Calculated properties

vdW-DF-C09 predicts that Ba$_{2}$SrZr$_{3}$O$_{9}$ (Cmm2, no. 35) (remark: doubtful) has a hole mass (harmonic mean over directions) of 1.201 m_e.

MACE-MPA-0 (machine-learned potential) gives Al$_{3}$BiTe$_{2}$ (I4/mmm, no. 139) (remark: without LO-TO splitting) a highest zone-center phonon frequency of 195 cm⁻¹.

DFT-HSE06 gives antiperovskite Lu3AlC (Pm-3m) a density of states within about 0.2 eV of the Fermi level of 0.088 states/eV per atom.

HSE06@PBE predicts that SiO2 (P6222) has a theoretical smallest direct gap of 7.727 eV. Experiment gives SiO2 (P42/mnm) an optical gap of 8.75 eV (single crystal, 290 K, optical absorption threshold).